Calculated properties

PBEsol gives LiFeF6 [R-3] a magnetization M of 0.38 μB/atom.

PBEsol gives DyRuSi₃ [#107] a magnetization M of 0.95 μB/atom.

HISS predicts that MnSiO₃ [#148] (ε_biax = +1.6% in the (0001) plane, all other strains zero) has a magnetization M of 0.00 μB/atom.

r2SCAN+rVV10 gives Ni2SiO4 [Fd-3m] (-0.8% biaxial strain in the (110) plane) a magnetization M of 0.57 μB/atom.

revTPSS predicts that Mn₂GaGe [#225] has a magnetization M of 0.67 μB/atom.

r²SCAN predicts that MnRh₂Ga [#225] (uniaxial [001] strain of -0.75%) has a magnetization M of 1.09 μB/atom.

r²SCAN gives Ti₃Rh₂Ag [#123] a magnetization M of 0.34 μB/atom.

HSE06 predicts that MnO [P63mc] (remark: not the ground state) has a magnetization M of 2.50 μB/atom.

r²SCAN gives CaMnSn [#129] (in the unit cell of CaRhSn) a magnetization M of 1.45 μB/atom.

r2SCAN+rVV10 gives Sr₂Mn₂OTe₂F₂ [#139] (uniaxial [110] strain of -0.5%) a magnetization M of 0.00 μB/atom.

BLYP predicts that TiAu₅ [#65] (under 20 GPa) has a magnetization M of 0.12 μB/atom.

r²SCAN predicts that Zr₂VFe₃ [#166] (under 4 GPa) (remark: doubtful) has a magnetization M of 0.63 μB/atom.

When unstrained TiCo2Al (Fm-3m) is measured, the saturation moment per atom is 0.1875 μB (5 K, SQUID magnetometry). r²SCAN gives Heusler TiCo2Al [Fm-3m] (+3.6% biaxial strain in the (001) plane) a magnetization M of 0.25 μB/atom.

PBEsol+SOC gives VPb₂Br₆ [#12] (in the unit cell of VPb₂I₆) a magnetization M of 0.33 μB/atom.

BEEF-vdW gives Fe₃N₂ [#139] (uniaxial [100] strain of +0.75%) (remark: not the ground state) a magnetization M of 0.00 μB/atom.

r2SCAN+rVV10 predicts that Hf₂CrN₃ [#71] (-1.5% isotropic strain within the (001) plane) has a magnetization M of 0.43 μB/atom.

r²SCAN predicts that SrCo₃Ga₂ [#191] (in the unit cell of SrIr₃Ga₂) has a magnetization M of 0.70 μB/atom.

HISS gives TlErTe₂ [#166] (remark: not the ground state; doubtful: the run may have ended in a false, metastable or unconverged electronic or spin state) a magnetization M of 0.67 μB/atom.

r2SCAN-L predicts that RuTeF [#156] has a magnetization M of 0.33 μB/atom.

HSE06 gives EuMn2P2 [P-3m1] a magnetization M of 3.39 μB/atom.

HSE06 gives MnPd₂Ga [#225] a magnetization M of 1.15 μB/atom.

HSE06 gives MnPt [Pmma] a magnetization M of 0.00 μB/atom.

PBEsol gives MoCo [P4/mmm] (on the lattice of MoIr) a magnetization M of 0.00 μB/atom.

N12 predicts that MnSn₂ [#140] has a magnetization M of 0.61 μB/atom.

r²SCAN gives CrWMo₂Pt₈ [#139] a magnetization M of 0.12 μB/atom.

DD-PBE0 gives LiOsF6 [P312] a magnetization M of 0.38 μB/atom.

In experiments on MnSe2 (P-3m1), the saturation moment per atom is 1.3 μB (monolayer, film, approximate, MBE-grown on GaSe-seeded GaAs). PBEsol+SOC gives 1T-MnSe₂ [#164] a magnetization M of 0.97 μB/atom.

r²SCAN gives Ca₃VO₄ [#13] a magnetization M of 0.00 μB/atom.

r2SCAN+rVV10 gives Co₂NiAl [#123] (uniaxially strained by -3% along [110], zero transverse strain) a magnetization M of 0.77 μB/atom.

WC predicts that Cr2CoAl3 [P4/mmm] (remark: not the ground state) has a magnetization M of 0.84 μB/atom.

OFR2 predicts that MgPb₂Fe₂S₅ [#160] has a magnetization M of 0.79 μB/atom.

Measurements on CrO2 (P42/mnm) find a saturation moment per atom of 0.67 μB (approximate). rSCAN predicts that CaF2-type CrO₂ has a magnetization M of 0.67 μB/atom.